Crystal	Symmetry	System	measured	Functional	Remark	Result
NiAs-type NiSb	-	at 20 GPa	-	PBEsol	without LO-TO splitting	top optical phonon 342 cm⁻¹
GaBAs2	R3m	+1.6% biaxial strain in the (0001) plane	-	r2SCAN	-	lattice constant a 3.756 Å; lattice constant c 18.30 Å; density 5.133 g/cm³; mean distance to the nearest neighbour 2.191 Å; shortest distance from As to its first shell of neighbours 2.069 Å; longest distance from As to its first shell of neighbours 2.439 Å
zinc-blende AlP	F-43m	+1% biaxial strain in the (001) plane, other dimensions held	-	r2SCAN	-	hole mass (harmonic mean over directions) 0.361 m_e; energy relative to the unstrained cell 2.544 meV/atom; mean in-plane stress, positive in tension 1.973 GPa
tetragonal W2TaNb	#123	-	-	PBEsol	-	density of states within about 0.2 eV of the Fermi level 0.645 states/eV per atom; mean Fermi velocity 7.066 10⁵ m/s; shear modulus (Hill average) 83.94 GPa; Young's modulus (Hill average) 227.1 GPa; elastic constant C11 365.5 GPa; elastic constant C12 219.2 GPa
rock-salt SrS	Fm-3m	+3.6% uniaxial strain along [111]	-	r2SCAN	-	energy relative to the unstrained cell 7.472 meV/atom; uniaxial stress, positive in tension 2.654 GPa
3C-SiC	F-43m	-2% uniaxial strain along [110]	unstrained SiC (3C, F-43m): hole mass = 0.45 m_e	WC	-	hole mass (harmonic mean over directions) 0.504 m_e
Hf2CN	P-3m1	-	-	PBEsol	-	resistivity at 300 K 24.5 μΩ cm
rock-salt SrO	Fm-3m	-	smallest direct gap = 5.79 eV (NaCl type, single crystal, 2 K, direct gap at X point)	GW (G0W0 from PBE)	-	calculated smallest direct gap 5.177 eV
tetragonal AlGaP2	#115	+1.2% (110) biaxial strain	-	optB88-vdW	-	mean electron mass 0.19 electron masses
MgZnO2	P-4m2	-	-	PBEsol	-	elastic constant C13 119.2 GPa; elastic constant C33 148.6 GPa; elastic constant C44 69.51 GPa; Poisson's ratio (Hill average) 0.357; longitudinal speed of sound in a polycrystal 6.642 km/s; transverse speed of sound in a polycrystal 3.136 km/s
FeSi-type AlPd	-	-	-	PET-OMAD-S (machine-learned potential)	-	volume 14.2 Å³ per atom
orthorhombic GeSiO4	#65	at the lattice parameters of SnSiO4	-	PBE	-	mean electron mass 0.18 electron masses
RuPd3	Pm-3m	-	-	PW91	doubtful: it includes the strain energy of another functional's geometry	energy of mixing from Pd and Ru in the Fm-3m structure 169.6 meV/atom
rock-salt CaS	#225	+1.6% (111) biaxial strain	-	PBEsol	-	lowest optical phonon at the zone centre (negative if imaginary) 218.1 cm⁻¹; mean lattice thermal conductivity at 300 K 22.58 W/(m K); lattice thermal conductivity across the c axis at 300 K 22.43 W/(m K); lattice thermal conductivity along the c axis at 300 K 22.90 W/(m K); mean lattice thermal conductivity at 300 K with a single isotope of each element 24.20 W/(m K)
hexagonal AlWTiC	#187	at the lattice parameters of HfWAlC	-	PBEsol	-	mean distance to the nearest neighbour 2.326 Å; mean distance from the Ti site to its 3 nearest neighbours 2.119 Å
YAl2Si2	P-3m1	-	volume = 20.06 Å³/atom (diffraction)	vdW-DF-C09	-	volume 19.9 Å³ per atom
Mg2SiO4	Fd-3m	at 5 GPa	-	PBEsol	-	mean electron mass 0.39 electron masses
tetragonal ZnSr2N2	#139	-	-	TPSS	doubtful	hole mass (harmonic mean over directions) 0.799 m_e
rhombohedral Hg2SeTe	#160	-	-	PBEsol	without LO-TO splitting	top optical phonon 160 cm⁻¹
B4 MgO	-	-	MgO (magnesia, Fm-3m): band gap = 7.8 eV	GW (G0W0 from PBE)	-	calculated smallest direct gap 5.665 eV
monoclinic B2NP	#8	-	-	PBE+D3(BJ)	-	energy of formation -0.40 eV per atom
wurtzite ZnS	P63mc	+1% biaxial strain in the (0001) plane	unstrained ZnS (P63mc): electron mass = 0.28 m_e (experimental value quoted from Madelung's 1992 compilation)	PBEsol	-	mean electron mass 0.17 electron masses
AlVC2	R-3m	-	-	r2SCAN	-	volume 9.2 Å³ per atom
cubic AlAs	-	at 2 GPa	-	PBEsol	-	hole mass (harmonic mean over directions) 0.242 m_e